First-principles data

monoclinic BrCoO₂Sb [P2₁/m] was studied in HSE06, where its calculated least direct gap equals 3.37 eV and its calculated band gap with spin-orbit coupling equals 3.30 eV. BaAu2Te2 [I41/amd] was studied in HSE06, where its calculated least direct gap equals 1.77 eV, its calculated band gap with spin-orbit coupling equals 1.69 eV and its calculated least direct gap with spin-orbit coupling equals 1.69 eV. Within HSE06, monoclinic C₃H₅AgOS₂ [P2₁/c] is found to have a calculated least direct gap of 2.79 eV and a calculated band gap with spin-orbit coupling of 2.78 eV. C14H11N3O4 [P21] was studied in HSE06, where its calculated least direct gap equals 3.20 eV and its calculated band gap with spin-orbit coupling equals 3.03 eV. Within HSE06, triclinic Fe₂O₂₄P₆Ti₃W [P1] is found to have a calculated least direct gap of 1.05 eV. Within HSE06, Rb6AlSb3 [P21/m] is found to have a calculated least direct gap of 1.05 eV, a calculated band gap with spin-orbit coupling of 0.89 eV and a calculated least direct gap with spin-orbit coupling of 1.00 eV. Within HSE06, tetragonal Hg₂Se₄Sn [I-42m] is found to have a calculated least direct gap of 1.08 eV, a calculated band gap with spin-orbit coupling of 0.95 eV and a calculated least direct gap with spin-orbit coupling of 0.95 eV. Within HSE06, rhombohedral Mn₁₅O₂₄Sn [R-3] is found to have a calculated least direct gap of 0.19 eV. Within r²SCAN+U+rVV10, monoclinic CoBr₂·4H₂O [P2₁/c] is found to have a calculated least direct gap of 3.56 eV. monoclinic C₁₇H₁₆INO₂ [P2₁] was studied in HSE06, where its calculated least direct gap equals 3.93 eV, its calculated band gap with spin-orbit coupling equals 3.75 eV and its calculated least direct gap with spin-orbit coupling equals 3.89 eV. Within HSE06, monoclinic Bi₂O₇Ti₂ [C2/m] is found to have a calculated least direct gap of 3.86 eV, a calculated band gap with spin-orbit coupling of 3.44 eV and a calculated least direct gap with spin-orbit coupling of 3.44 eV. In experiments on Bi2O7Ti2 (Fd-3m), the band gap is 2.9 eV (powder) and the band gap is 3.0 eV. monoclinic F₃K₂Tl [C2/m] was studied in HSE06, where its calculated least direct gap equals 5.11 eV, its calculated band gap with spin-orbit coupling equals 4.75 eV and its calculated least direct gap with spin-orbit coupling equals 4.94 eV. Within HSE06, orthorhombic Bi₂Se₃ is found to have a calculated least direct gap of 1.53 eV, a calculated band gap with spin-orbit coupling of 0.99 eV and a calculated least direct gap with spin-orbit coupling of 0.99 eV. When Bi2Se3 (R-3m) is measured, the optical gap is 0.29 eV (295 K, onset of interband absorption in infrared transmittance). When Bi2Se3 (tetradymite, R-3m) is measured, the band gap is 0.27 eV (298 K). Within HSE06, LiTlBr4 [I-4] is found to have a calculated least direct gap of 2.83 eV, a calculated band gap with spin-orbit coupling of 2.68 eV and a calculated least direct gap with spin-orbit coupling of 2.68 eV. monoclinic C₁₁H₁₃BrO [P2₁] was studied in HSE06, where its calculated least direct gap equals 5.03 eV and its calculated band gap with spin-orbit coupling equals 4.88 eV. MnBO3 [C2/c] was studied in HSE06, where its calculated least direct gap equals 2.13 eV. Within r2SCAN, monoclinic K₃NpS₆Sc₂ [C2/m] is found to have a calculated least direct gap of 0.83 eV and a calculated band gap with spin-orbit coupling of 0.75 eV. orthorhombic F₈FeNa₆ [Immm] was studied in r²SCAN+U, where its calculated least direct gap equals 3.22 eV. Within HSE06, orthorhombic CuSSe₂SrY [Cmcm] is found to have a calculated least direct gap of 2.32 eV and a calculated band gap with spin-orbit coupling of 1.94 eV. MgHgTe2 [C2/c] was studied in HSE06, where its calculated least direct gap equals 2.18 eV, its calculated band gap with spin-orbit coupling equals 1.81 eV and its calculated least direct gap with spin-orbit coupling equals 2.08 eV. Within HSE06, trigonal CaO₈PtV₂ [P-3m1] is found to have a calculated least direct gap of 3.54 eV, a calculated band gap with spin-orbit coupling of 3.37 eV and a calculated least direct gap with spin-orbit coupling of 3.49 eV. NaTlCaCl6 [P-31c] was studied in HSE06, where its calculated least direct gap equals 3.66 eV, its calculated band gap with spin-orbit coupling equals 3.67 eV and its calculated least direct gap with spin-orbit coupling equals 3.67 eV. orthorhombic Gd₂O₉W₂ [Cmcm] was studied in HSE06, where its calculated least direct gap equals 3.64 eV and its calculated band gap with spin-orbit coupling equals 3.49 eV. Within HSE06, triclinic CuC₁₀N₂H₆I₄Cl₂ [P-1] is found to have a calculated least direct gap of 2.77 eV and a calculated band gap with spin-orbit coupling of 2.69 eV.